Calculated properties

Fe2Hf3In in P4/mmm by DFT-PBEsol => mean density of states in a window of roughly ±0.4 eV centred on EF 0.680 states/eV per atom
FeNaP in P4/nmm by DFT-PBEsol => mean density of states in a window of roughly ±0.2 eV centred on EF 0.401 states/eV per atom, shear modulus (VRH average) 42.31 GPa, polycrystalline Young's modulus (Hill) 101.0 GPa, C11 161.9 GPa, C12 57.57 GPa, C13 28.00 GPa
Cr3Ge2V3(10-10) slab in R32, 7.5 Å thick layer by PET-OMat-S (machine-learned potential) => surface energy 2.42 J/m^2
Hg2Se2Te3Zn3(11-20) slab in R3m, 8.6 Å thick layer by DFT (LDA) => E_vac − E_CBM 4.37 eV
CrMo2Co5 in Cmmm by PET-OMat-S (machine-learned potential) => atomic volume 11.7 A^3/atom
BaCu2O2 in I41/amd, Ti_Ba center, doped with 10% titanium by DFT-PBEsol (remark: doubtful: the moment doesn't fit the electron count, so bands are partly filled on this k-mesh) => total spin moment per cell 0.889 Bohr magnetons, largest local spin magnetic moment μ_spin 0.549 Bohr magnetons
Ta2Mo3S10, neutral Mo-on-Ta antisite (site 2 of 2) in a sheet, 30-atom cell, from the pure elements by DFT-HSE06 (remark: doubtful: it includes the strain energy of another functional's geometry) => defect formation enthalpy ΔHf 0.73 eV
Rb2IrO2F4 in C2/m, (110) surface, 10.3 Å film by SevenNet-0 (machine-learned potential) => surface energy 0.23 J/m^2
Al2InNP2(100) slab in Imm2, 3.8 Å thick layer by DFT (LDA) => E_vac − E_CBM 3.68 eV
GaYZr2 in Cmcm by DFT-PBEsol (remark: without LO-TO splitting) => highest optical phonon frequency at Γ 212 1/cm
CCr2Hf4N5 in P-3m1, V_C[0] center, 48-atom simulation cell by DFT-r2SCAN => avg. 1NN radial relaxation around the defect (+ outward, − inward) 0.048 Å, maximum host-atom displacement 0.051 Å
ZnMoO4 in P2/c, Br substituting for O (2-fold site), 1 in 16 by PBEsol+U => total spin moment per cell 0.999 Bohr magnetons, largest local spin magnetic moment μ_spin 0.940 Bohr magnetons
Mg2InCuAl3Ge2 in Amm2 by DFT-HSE06 => atomic volume 18.2 A^3/atom
Ca2RuZn6 in P-3m1 by DFT-PBEsol => atomic volume 17.5 A^3/atom
high-pressure clinoenstatite (MgO3Si), In_Mg center (site 1 of 2), 1/12 substitution by DFT-r2SCAN => a 9.489 Å, unit cell dimension b 8.959 Å, length of lattice vector c 5.030 Å, mean distance between the dopant and its 6 nearest neighbours 2.296 Å, ΔV/V (per-atom volumes) 3.293 %
NNbO2Sr in P4mm, La_Sr center, 1/8 substitution by vdW-DF-cx => calculated largest energy gap near the Fermi level 1.441 eV, calculated highest occupied to lowest unoccupied eigenvalue gap 0.000 eV; vs experimental value: undoped NNbO2Sr (alloy, I4/mcm): band gap = 1.9 eV (optical absorption edge)
Ge2Ta3 in P4/mbm, C_i[0] center, Ge-rich case, periodic cell with 30 atoms by r2SCAN+D3(BJ)-ATM => defect formation enthalpy ΔHf 0.72 eV
Pt2B, (010) film, about 8 Å thick by DFT-PBEsol => work function φ 5.13 eV
Ta4CoP in P4/mcc, neutral Co vacancy, 24-atom cell by DFT-r2SCAN => mean density of states in a window of roughly ±0.4 eV centred on EF 0.735 states/eV per atom
InNTi2 in R-3m, Sn_In center, 1/7 substitution by HSEsol => mean density of states in a window of roughly ±0.4 eV centred on EF 0.372 states/eV per atom
Hf4C3Sb in P63/mmc, P substituting for C (site 1 of 2), 1 in 18 by DFT-r2SCAN (remark: doubtful) => mean density of states in a window of roughly ±0.4 eV centred on EF 0.348 states/eV per atom
LN-type O3TiZn, Cr_Zn center, 1/8 substitution by DD-r2SCANH => calculated largest energy gap near the Fermi level 3.698 eV, calculated highest occupied to lowest unoccupied eigenvalue gap 0.000 eV, total spin moment per cell 4 Bohr magnetons, largest local spin magnetic moment μ_spin 2.704 Bohr magnetons; vs experimental value: undoped O3TiZn (R-3): band gap = 3.1 eV
Ba2AuN in R3m, (11-20) surface, 7.9 Å film by DFT-PBEsol => surface energy 0.35 J/m^2
MnBiO4, (110) film, about 8 Å thick (on the ordered crystal's own axes), with Se for the outermost O by DFT-PBEsol => mean NN distance 1.983 Å, thickness between the outermost atoms 9.334 Å, shortest interatomic distance between a substituted site and the remainder of the film 2.391 Å
Nb4Ta in I4/m by DFT-r2SCAN => a 7.393 Å, length of lattice vector c 3.297 Å
AgCl6CrTl2 in C2/m, Mg_Tl center, 1/8 substitution by DFT-HSE06 (remark: doubtful) => calculated largest energy gap near the Fermi level 1.787 eV
Ca2GaRh4Sn3 in C222, Bi_Sn center (4-fold site), 1/9 substitution by PET-OMAD-S (machine-learned potential) => ΔE_sub 0.69 eV
GeSi3VW(010) slab in Amm2, 6.8 Å thick layer by DFT-PBEsol => mean density of states in a window of roughly ±0.2 eV centred on EF 0.792 states/eV per atom, spin polarisation near the Fermi level 1.31 %, largest local spin magnetic moment μ_spin 0.746 Bohr magnetons
Al3Cu3Ni(11-20) slab in R3m, 6.7 Å thick layer by DFT-PBEsol => mean density of states in a window of roughly ±0.2 eV centred on EF 0.466 states/eV per atom
FFeO3Te(001) slab in P21/c, 18.5 Å thick layer by DFT-PBEsol (remark: not the ground state) => surface energy 1.10 J/m^2
Sr2SiO4 in P21/m, (010) surface, 14.2 Å film by HISS => E_vac − E_CBM 1.40 eV
Au3Ba2 in Cmcm by DFT (LDA) => mean density of states in a window of roughly ±0.4 eV centred on EF 0.471 states/eV per atom